Compound  Space group  Case  measured  Method  Remark  Result
Al1 Be4 Co1  F4̄3m  -  -  DFT-LDA  -  lowest photon energy hν with α ≥ 10 μm⁻¹ 0.933 eV; optical reflectance for 589 nm light 47.95 %; index of refraction at 589 nm 4.081; optical constant k at λ = 589 nm 2.356; index of refraction at 193 nm 1.701; optical constant k at λ = 193 nm 2.377
Ba1 Ni2 Sn2 Sr1  Cm  (1,1) superlattice  -  GGA-PBEsol  -  formation energy from the elements -0.48 eV/atom
hcp Pd  P63/mmc  -  Pd (Fm-3m): volume = 14.71 Å³/atom (diffraction)  N12  -  volume 14.9 A^3/atom
Be1 Ca1 H1 Sb1  P3m1  -  -  RPA@r2SCAN  -  formation energy from the elements -0.65 eV/atom
Ca1 Cs1 Mg1 Rb1 Sb2  Pm  (2,2) superlattice  -  GGA-PBEsol  -  formation energy from the elements -0.71 eV/atom
Al2AsP  P-3m1  2 + 2 superlattice  -  LAK  -  volume 17.1 A^3/atom
Al2 Nb1 Ti1  P4/mmm  (3,3) superlattice  -  HSE  -  computed electronic band gap 0.00 eV
Co1 Ni1 Pt2  Pmmm  (1,1) superlattice  -  GGA-PBEsol  -  magnetic moment 0.81 Bohr magnetons per atom
Mg4La6GaSn  Cmmm  2 + 2 superlattice  -  SOGGA  -  computed electronic band gap 0.00 eV
Br4 Li2 Mn1  Cmmm  -  -  r²SCAN  -  magnetic moment 0.71 Bohr magnetons per atom
Ag1 Au1  Pmma  (1,1) superlattice  -  MS2  -  density of states within about 0.4 eV of the Fermi energy 0.287 states/eV per atom
HfSSe  -  sheet  -  PBE0@PBE  -  valence band maximum below the vacuum level 6.62 eV
Mo1 O4 Sn1  I4₁md  -  -  BEEF-vdW  -  magnetic moment 0.33 Bohr magnetons per atom
Cu1 Li1 O2 Sr1  Imma  (1,1) superlattice  -  vdW-DF-C09  doubtful: it includes the strain energy of another functional's geometry  formation energy from the elements -1.96 eV/atom
Cu1 Mn1 Na1 Se2  P3m1  -  -  GGA-PBEsol  -  magnetic moment 1.00 Bohr magnetons per atom
Al2 Cu1 Ti2  I4mm  -  -  EAM (force field)  doubtful: it relaxed to a cell whose proportions differ from the given one's by over 8%  volume 16.3 A^3/atom